Formula & Space group & Case & Functional & Remark & Result & experiment \\
\hline
TaSi3C2Ge2 & Cmm2 & under an applied pressure of 5 GPa & GFN1-xTB (tight binding) & - & density of states within about 0.2 eV of the Fermi level 0.551 states/eV per atom & - \\
Pd4GeSi & C2/m & (001) in-plane biaxial strain of -1.2% & PBE & - & density of states within about 0.2 eV of the Fermi level 0.356 states/eV per atom & - \\
dhcp Al & P63/mmc & - & PBE+D3(BJ) & - & density of states within about 0.2 eV of the Fermi level 0.395 states/eV per atom; mean Fermi velocity 13.08 10⁵ m/s & - \\
Hf2ZrSe4Te2 & P3m1 & -1% biaxial strain in the (0001) plane & rev-vdW-DF2 & - & density of states within about 0.2 eV of the Fermi level 0.228 states/eV per atom; energy relative to the unstrained cell 2.127 meV/atom; mean in-plane stress, positive in tension -1.261 GPa & - \\
HfTiS2Se2 & - & freestanding sheet, in-plane strain: +2%, biaxial & PBEsol & doubtful & density of states within about 0.2 eV of the Fermi level 0.085 states/eV per atom & - \\
NaTiNBr & R3m & - & r2SCAN & doubtful & density of states within about 0.2 eV of the Fermi level 0.192 states/eV per atom; spin polarisation near the Fermi level 93.18 % & - \\
Li2Ni3Ga & R-3m & - & PBE & - & density of states within about 0.2 eV of the Fermi level 0.608 states/eV per atom & - \\
WAsBr & P-6m2 & - & PBEsol & - & density of states within about 0.2 eV of the Fermi level 0.749 states/eV per atom & - \\
TiFeCoCu & P4mm & - & WC & - & density of states within about 0.2 eV of the Fermi level 0.737 states/eV per atom; mean Fermi velocity 2.070 10⁵ m/s; spin polarisation near the Fermi level -45.14 %; largest spin moment on one atom 1.908 μB & - \\
rock salt HfN & Fm-3m & - & LDA & - & density of states within about 0.2 eV of the Fermi level 0.285 states/eV per atom; mean Fermi velocity 11.53 10⁵ m/s; shear modulus (Hill average) 179.0 GPa; Young's modulus (Hill average) 449.2 GPa; elastic constant C11 681.0 GPa; elastic constant C12 117.4 GPa & shear modulus 202 GPa (cubic), Young's modulus 420 GPa (ceramic, 298 K, 5% porosity), C11 679 GPa (295 K, neutron scattering), C12 119 GPa (rock salt) \\
Be3InPBi2 & P-6m2 & - & revPBE & - & density of states within about 0.2 eV of the Fermi level 0.362 states/eV per atom & - \\
LaPt3B & P6/mmm & (0001) in-plane biaxial strain of -0.8% & PBE & - & density of states within about 0.2 eV of the Fermi level 0.399 states/eV per atom; energy relative to the unstrained cell 1.086 meV/atom; mean in-plane stress, positive in tension -2.063 GPa & - \\
Pd2Ni2GeSi3 & Pm & - & LDA & - & density of states within about 0.2 eV of the Fermi level 0.298 states/eV per atom & - \\
MoAlN2 & P3m1 & - & AM05 & - & density of states within about 0.2 eV of the Fermi level 0.734 states/eV per atom; mean Fermi velocity 2.387 10⁵ m/s & - \\
PdSn4 & Ccce & - & r2SCAN & - & density of states within about 0.2 eV of the Fermi level 0.322 states/eV per atom & - \\
fcc Co & - & - & PBEsol & - & density of states within about 0.2 eV of the Fermi level 1.116 states/eV per atom; mean Fermi velocity 3.887 10⁵ m/s; spin polarisation near the Fermi level -73.30 %; shear modulus (Hill average) 121.3 GPa; Young's modulus (Hill average) 312.8 GPa; elastic constant C11 346.3 GPa & Young's modulus 199.7 GPa (β (fcc), 298 K), C11 225 GPa (298 K); Co (P63/mmc): shear modulus 76.8 GPa (single crystal, Voigt-Reuss average of measured single-crystal constants) \\
Mn6AgZnN2 & P4/mmm & - & LDA & - & density of states within about 0.2 eV of the Fermi level 1.010 states/eV per atom; spin polarisation near the Fermi level -14.80 %; largest spin moment on one atom 2.681 μB & - \\
Mn5FeSn2 & Amm2 & at 10 GPa & AM05 & - & density of states within about 0.2 eV of the Fermi level 0.853 states/eV per atom; spin polarisation near the Fermi level 36.71 %; largest spin moment on one atom 1.637 μB & - \\
MoCo2 & Fd-3m & +1.5% [001] uniaxial strain, lateral dimensions fixed & BLYP & - & density of states within about 0.2 eV of the Fermi level 1.650 states/eV per atom; spin polarisation near the Fermi level -23.09 %; largest spin moment on one atom 0.632 μB & - \\
Li3SbTe4 & Pm-3m & - & PBEsol & - & density of states within about 0.2 eV of the Fermi level 0.583 states/eV per atom & - \\
W2As3 & C2/m & +0.8% [100] uniaxial strain & PBE & - & density of states within about 0.2 eV of the Fermi level 0.385 states/eV per atom; energy relative to the unstrained cell 0.416 meV/atom; uniaxial stress, positive in tension 0.938 GPa & - \\
AgCu2AuSn2 & I4mm & - & PBEsol & - & density of states within about 0.2 eV of the Fermi level 0.314 states/eV per atom; Drude plasma energy (mean over directions) 7.038 eV; Drude plasma energy (in the basal plane) 7.639 eV; Drude plasma energy (along c) 5.646 eV; resistivity times mean free path, ρλ (mean over directions) 10.89 10⁻¹⁶ Ω m²; resistivity times mean free path, ρλ (in the basal plane) 9.441 10⁻¹⁶ Ω m² & - \\
Sn3Ge5 & P3m1 & - & SCAN & - & density of states within about 0.2 eV of the Fermi level 0.141 states/eV per atom & - \\
Fe5Co3Pt2 & P4/mmm & (001) in-plane biaxial strain of -1% & PW91 & - & density of states within about 0.2 eV of the Fermi level 0.693 states/eV per atom; spin polarisation near the Fermi level -55.18 %; largest spin moment on one atom 3.021 μB & - \\
Y2BAlN4 & Pmm2 & - & PBE & - & density of states within about 0.2 eV of the Fermi level 0.030 states/eV per atom & - \\
Ag & Fm-3m & - & SCC-DFTB (tight binding) & - & density of states within about 0.2 eV of the Fermi level 0.338 states/eV per atom; mean Fermi velocity 11.67 10⁵ m/s & - \\
Cd2PCl & R-3m & - & PBE & - & density of states within about 0.2 eV of the Fermi level 0.177 states/eV per atom; mean Fermi velocity 4.878 10⁵ m/s & - \\
Ga4NAs3 & R3m & - & LDA & - & density of states within about 0.2 eV of the Fermi level 0.087 states/eV per atom & - \\
Be4CuAl & F-43m & - & vdW-DF2 & - & density of states within about 0.2 eV of the Fermi level 0.133 states/eV per atom & - \\
Pt3NiSi4 & Pm & +2% biaxial strain in the (001) plane & PBE & - & density of states within about 0.2 eV of the Fermi level 0.243 states/eV per atom & - \\
B4N3Sb & Cm & - & r2SCAN & - & density of states within about 0.2 eV of the Fermi level 0.203 states/eV per atom & - \\
LaLuTi2O6 & I-42m & - & PBEsol & - & density of states within about 0.2 eV of the Fermi level 0.568 states/eV per atom & - \\